First-principles data

V2PtNi3 (P4/mmm) | HSE06 | density of states within about 0.2 eV of the Fermi energy 0.704 states/eV per atom | G_Hill 77.27 GPa | isotropic Young's modulus in the Voigt–Reuss–Hill (VRH) scheme 208.9 GPa | single-crystal elastic constant C11 426.4 GPa | single-crystal elastic constant C12 127.6 GPa | single-crystal elastic constant C13 170.1 GPa
BiFe2F9 (P321), on the lattice of BiCo2F9 | PBEsol | maximum spin magnetic moment on a single atom 4.173 Bohr magnetons
CaCu5-type LaNi5 | SevenNet-0 (machine-learned potential) | mean atomic volume 14 Å3/atom [expt.: volume = 14.42 Å³/atom (diffraction)]
CrC (Cmcm), same cell size and shape as CrB | PBEsol+DMFT | max. long-lived d moment (PM state) 0.346 Bohr magnetons | instantaneous d-shell moment (maximum over sites) 1.903 Bohr magnetons | mass enhancement factor 1.341
monoclinic AgCNS, -3% [100] uniaxial strain | N12-SX | computed Eg (direct) 3.755 eV
ε-Ti2N, [110]–[001] shear strain: +4.5% | HSE06 | computed Eg 0.0 eV
C4H7I2NS2 (Cc), P = 5 GPa | PBEsol+D3 | computed Eg 2.0 eV
BaCdBiF (P4/nmm), same cell size and shape as BaMgBiF | PBE0 | computed Eg (direct) 1.601 eV
BiCrCl6 (C2), all spins aligned parallel | LDA+U | net magnetic moment μ 0.4 μB/atom
GeO2 (P21) | LDA | mean atomic volume 15 Å3/atom [expt.: GeO2 (P42/mnm): volume = 9.21 Å³/atom (diffraction)]
C8H21NO4Te (P-1) | LDA (remark: doubtful: it includes the strain energy of another functional's geometry) | formation energy -0.4 eV atom⁻¹
TlVBr6 (F-43m) | r²SCAN (remark: doubtful) | reciprocal of the direction-averaged inverse hole effective mass 1.185 m0
rock-salt TlCl, ε_biax = -1% in the (110) plane | DD-r2SCANH | computed Eg (direct) 3.558 eV [expt.: unstrained TlCl (Pm-3m): smallest direct gap = 3.42 eV]
MgZn6S7 (R3m) | HSE06 | computed Eg (direct) 3.447 eV
CS2 (Pnma), P = 1 GPa | MACE-MPA-0+D3(BJ) (machine-learned potential) (remark: doubtful: it relaxed to a cell whose proportions differ from the given one's by over 8%) | lowest q = 0 optical phonon frequency ν_opt (minus sign if imaginary) 48.41 cm⁻¹
beta-acetonitrile (C2H3N), P = 1 GPa | G0W0+BSE | exciton binding energy (lowest direct state) 3.472 eV | lowest optically allowed excitonic transition energy 7.121 eV | BSE refractive index at 589 nm 1.576
Ba2Cu2PSbF2 (P4mm) | SevenNet-l3i5 (machine-learned potential) (remark: without LO-TO splitting) | top zone-centre optical mode 262 cm⁻¹
InAl2BAs4 (Cm) | r²SCAN | average first-shell bond length around the As site 2.370 Å
Sn6AlGa2N3 (C2/m) | r2SCAN+SOC | computed Eg 0.0 eV
Ba2Cu2Cd2Te5 (P1) | r²SCAN | mean atomic volume 32 Å3/atom
zinc-blende SrO (F-43m) | MACE-MPA-0 (machine-learned potential) | G_Hill 15.13 GPa | isotropic Young's modulus in the Voigt–Reuss–Hill (VRH) scheme 41.84 GPa | ΔE relative to the B1 phase 138.9 meV/atom | νH 0.383 | speed of sound (longitudinal, polycrystalline) 4.587 km/s | transverse wave speed cT in a polycrystalline solid 1.998 km/s [expt.: SrO (Fm-3m): shear modulus = 58.7 GPa, Young's modulus = 142.3 GPa (300 K, Hill average of single-crystal elastic constants), Poisson's ratio = 0.212 (300 K, Hill average of single-crystal elastic constants); SrO (rock salt, Fm-3m): longitudinal speed of sound = 5.77 km/s (polycrystal), transverse speed of sound = 3.43 km/s (single crystal, 300 K, Hill average from single-crystal constants, ultrasonic pulse)]
CuAgGeS3 (Cm), -2.25% biaxial strain parallel to (001), zero out-of-plane strain | HSEsol | computed Eg (direct) 0.745 eV
Fe4As3PSe4 (P-1), P-1 order with 50% unlike pairs | PBEsol | me* 2.68 m0
BeCu3O4 (P-43m) | PBEsol (remark: doubtful: the cell is unstable against strain in DFT) | bulk modulus B 171 GPa